Formula & Symmetry & Case & Method & Remark & Calculated bandgap energy [eV] & measured \\
\hline
GaNbO4 & I-4 & on the lattice of GaVO4 & HSE06 hybrid DFT & - & 6.4 & - \\
Mg$_{2}$MoO$_{5}$ & #63 & - & rSCAN & - & 2.2 & - \\
AgCNO & #11 & - & HSE06+D3 & - & 4.5 & - \\
Cu$_{2}$GaInTe$_{4}$ & #121 & - & HSE06 hybrid DFT & - & 0.8 & Cu2GaInTe4 (alloy, I-42d): band gap 1.27 eV (film, optical absorption) \\
C$_{5}$GeSi$_{5}$Sn & #156 & +1.6% equibiaxial strain in (0001) & r2SCAN meta-GGA & - & 0.0 & - \\
ordered InP$_{0.2}$Sb$_{0.8}$ & #82 & - & optPBE-vdW & - & 0.0 & - \\
BaSrW2O8 & I-4 & - & r2SCAN meta-GGA & - & 5.0 & - \\
alpha-Cl$_{2}$Hg$_{3}$S$_{2}$ & - & - & HSE06 hybrid DFT & - & 3.1 & optical gap 3.2 eV \\
GeO2 & Ama2 & - & HSE06 hybrid DFT & - & 5.7 & GeO2 (rutile, P42/mnm): band gap 4.68 eV (10 K, optical absorption) \\
Cl$_{3}$IPt & #12 & -2.4% equibiaxial strain in (001) & DFT-LDA & - & 0.4 & - \\
ZrAlSe & P4/nmm & - & SCAN & - & 0.0 & - \\
F$_{6}$LiSrZn & #149 & - & vdW-DF-cx & doubtful: a missing or small moment may come from starting with too little spin, or none & 0.0 & - \\
Li$_{2}$O$_{2}$Sr & #141 & - & r2SCAN+D4 & - & 3.8 & - \\
6H-zinc(II) sulfide & #186 & under 1.5 GPa & SCAN+rVV10 & - & 2.8 & ZnS (6H, P63mc) at ambient pressure: band gap 3.84 eV \\
Cl$_{5}$IIn$_{4}$Na$_{2}$ & #12 & - & HSE06 hybrid DFT & - & 2.2 & - \\
Ag6N2O6SeS & R3 & - & r2SCAN+D3(BJ) & - & 1.3 & - \\
AgSe$_{2}$Y & #113 & - & DD-r2SCANH & - & 2.1 & - \\
Cs4TlBr5 & I4 & -0.5% biaxial strain in the (001) plane & DD-r2SCANH+SOC & - & 6.0 & - \\
YMoC2 & P63/mmc & - & HSE06 hybrid DFT & - & 0.0 & - \\
Cu$_{2}$GeS$_{3}$SeSr & #1 & - & HSE06 hybrid DFT & - & 1.9 & - \\
2H-zinc(II) selenide & - & +2% equibiaxial strain in (11$\bar{2}$0) & GW (G0W0@HSE06) & - & 2.7 & unstrained ZnSe (wurtzite, P63mc): band gap 2.8 eV (0 K, direct) \\
HfSn2Se6 & R-3 & - & HSE06+D3(BJ) & - & 0.7 & - \\
half-Heusler PtSbSc & - & - & HSE06 hybrid DFT & - & 1.1 & - \\
MnPSe$_{4}$ & #2 & - & HSEsol & - & 0.0 & - \\
BaMg3Te4 & P63/mmc & - & BEEF-vdW & - & 0.8 & - \\
AlIn$_{2}$N$_{4}$Sc & #65 & uniaxial [001] strain of -1% & r2SCAN meta-GGA & - & 1.6 & - \\
ordered In$_{0.25}$Ga$_{0.75}$As & #156 & - & HSE12 & - & 1.1 & In0.25Ga0.75As (alloy, F-43m): band gap 1.18 eV (film, strained on GaAs, optical measurement) \\
hafnium orthosilicate (HfSiO$_{4}$) & #141 & -2% equibiaxial strain in (110) & HSE06 hybrid DFT & - & 7.2 & unstrained HfSiO4 (amorphous): band gap 6.0 eV \\
CdMgS$_{5}$Zn$_{3}$ & #160 & - & HSE06 hybrid DFT & - & 2.9 & - \\
S$_{6}$SnTiZr & #156 & uniaxial [11$\bar{2}$0] strain of +1% & HSE06+D3(BJ) & - & 1.0 & - \\
CoPd3Ni8 & C2/m & - & r2SCAN meta-GGA & - & 0.0 & - \\
trigonal elemental selenium & - & -2% equibiaxial strain in (0001) & rev-vdW-DF2 & doubtful: two programs disagree under rev-vdW-DF2 & 0.4 & unstrained Se (P3121): band gap 1.8 eV (0 K) \\